Computed values

## LaDyO3 (P3m1)
first-order quasi-harmonic phonons in HSE06 (with r2SCAN's k-mesh correction) results
HSE06 equilibrium volume at 300 K with phonon contributions: 15.12 Å3/atom
HSE06 share of the thermal expansion from γ > 0 modes offset by γ < 0 modes at 300 K: 0.00 %

## O₄SbSc (Cmmm, no. 65)
first-order quasi-harmonic phonons in HSE06 (with r2SCAN's k-mesh correction) results
HSE06 equilibrium volume at 300 K with phonon contributions: 11.90 Å3/atom
HSE06 share of the thermal expansion from γ > 0 modes offset by γ < 0 modes at 300 K: 11 %
αa(300 K) from HSE06: 7.1 ×10⁻⁶ K⁻¹
HSE06 linear thermal expansivity parallel to b at T = 300 K: 0.6 ×10⁻⁶ K⁻¹
HSE06 linear thermal expansivity parallel to c at T = 300 K: 4.9 ×10⁻⁶ K⁻¹
CLTE in the direction of lowest expansion (HSE06, 300 K): 0.6 ×10⁻⁶ K⁻¹

## Ga₄N₁₂P₄Si₃ (P4̄3n, no. 218)
first-order quasi-harmonic phonons in HSE06 (with r2SCAN's k-mesh correction) results
HSE06 equilibrium volume at 300 K with phonon contributions: 12.16 Å3/atom
HSE06 share of the thermal expansion from γ > 0 modes offset by γ < 0 modes at 300 K: 8 %
αa(300 K) from HSE06: 2.1 ×10⁻⁶ K⁻¹
HSE06 linear thermal expansivity parallel to b at T = 300 K: 2.1 ×10⁻⁶ K⁻¹
HSE06 linear thermal expansivity parallel to c at T = 300 K: 2.1 ×10⁻⁶ K⁻¹
CLTE in the direction of lowest expansion (HSE06, 300 K): 2.1 ×10⁻⁶ K⁻¹

## thortveitite (O₇Sc₂Si₂)
first-order quasi-harmonic phonons in HSE06 (with r2SCAN's k-mesh correction) results
HSE06 equilibrium volume at 300 K with phonon contributions: 11.57 Å3/atom
HSE06 share of the thermal expansion from γ > 0 modes offset by γ < 0 modes at 300 K: 24 %
experiment: volume 11.47 Å³/atom (diffraction)

## AlFeN₂ (P4̄m2, no. 115)
hybrid HSE06, at 300 K with vibrations results
HSE06 equilibrium volume at 300 K with phonon contributions: 10.98 Å3/atom

## YCoC2 (Amm2)
first-order quasi-harmonic phonons in HSE06 (with r2SCAN's k-mesh correction) results
HSE06 equilibrium volume at 300 K with phonon contributions: 11.90 Å3/atom
HSE06 share of the thermal expansion from γ > 0 modes offset by γ < 0 modes at 300 K: 0.00 %

## B₂O₃-II
first-order quasi-harmonic phonons in HSE06 (with r2SCAN's k-mesh correction) results
HSE06 equilibrium volume at 300 K with phonon contributions: 7.54 Å3/atom
HSE06 share of the thermal expansion from γ > 0 modes offset by γ < 0 modes at 300 K: 0.00 %
experiment: B2O3 (P3121): volume 9.05 Å³/atom (diffraction)

## AlBeCdCuTe₄ (I4̄, no. 82)
first-order quasi-harmonic phonons in HSE06 (with r2SCAN's k-mesh correction) results
HSE06 equilibrium volume at 300 K with phonon contributions: 28.13 Å3/atom
HSE06 share of the thermal expansion from γ > 0 modes offset by γ < 0 modes at 300 K: 6 %

## La₂N₁₁Si₆Y (P4bm, no. 100)
first-order quasi-harmonic phonons in HSE06 (with r2SCAN's k-mesh correction) results
HSE06 equilibrium volume at 300 K with phonon contributions: 12.36 Å3/atom
HSE06 share of the thermal expansion from γ > 0 modes offset by γ < 0 modes at 300 K: 4 %

## AuBCaPt₂ (P4mm, no. 99)
first-order quasi-harmonic phonons in HSE06 (with r2SCAN's k-mesh correction) results
HSE06 equilibrium volume at 300 K with phonon contributions: 16.36 Å3/atom
HSE06 share of the thermal expansion from γ > 0 modes offset by γ < 0 modes at 300 K: 0.00 %

## CuAl2-type NiTa₂
first-order quasi-harmonic phonons in HSE06 (with r2SCAN's k-mesh correction) results
HSE06 equilibrium volume at 300 K with phonon contributions: 15.55 Å3/atom
HSE06 share of the thermal expansion from γ > 0 modes offset by γ < 0 modes at 300 K: 0.00 %
experiment: volume 15.69 Å³/atom (diffraction)